With MACE-MPA-0 (machine-learned potential), we obtain for ordered Hf0.5Ti0.5Si2 (Pm, monoclinic) an atomic volume of 15 Å³ per atom.
Calculations on Hg2S4SeZn3 (R3m, rhombohedral) with PET-MAD-S 1.6 (machine-learned potential) yield an atomic volume of 23 Å³ per atom.
Calculations on ordered Mg0.25Zn0.75O (Cm, monoclinic) with PET-MAD-S 1.6 (machine-learned potential) yield an atomic volume of 12 Å³ per atom.
Calculations on K2S (Fm-3m, cubic) with PBEsol yield an atomic volume of 33 Å³ per atom. In experiments on it, the volume is 33.65 Å³/atom (diffraction).
With PBEsol, we obtain for ordered Sc0.5In0.5N (Pmm2, orthorhombic) an atomic volume of 12 Å³ per atom.
Calculations on C2MgY2 (P-6m2, hexagonal) with PBEsol yield an atomic volume of 18 Å³ per atom.
Calculations on AlZr3 (Pm-3m, cubic) with EAM (force field) yield an atomic volume of 22 Å³ per atom. In the lab, it shows a volume of 21.18 Å³/atom (diffraction).
Calculations on O4SnTi (I-4m2, tetragonal) with MACE-MPA-0 (machine-learned potential) yield an atomic volume of 13 Å³ per atom.
With SevenNet-0 (machine-learned potential), we obtain for As2BiMg6Sb (Fmm2, orthorhombic) an atomic volume of 27 Å³ per atom.
Calculations on SiTe2 (P-3m1, trigonal) with PBE+D3(BJ) yield an atomic volume of 26 Å³ per atom.
Calculations on graphite (C) (P6_3/mmc, hexagonal) with LDA yield an atomic volume of 9 Å³ per atom. Measurements on it find a volume of 8.82 Å³/atom (diffraction).
With LDA, we obtain for LuO4Ta (Pc, monoclinic) an atomic volume of 12 Å³ per atom. Experiment gives LuO4Ta (P2/c) a volume of 11.92 Å³/atom (diffraction).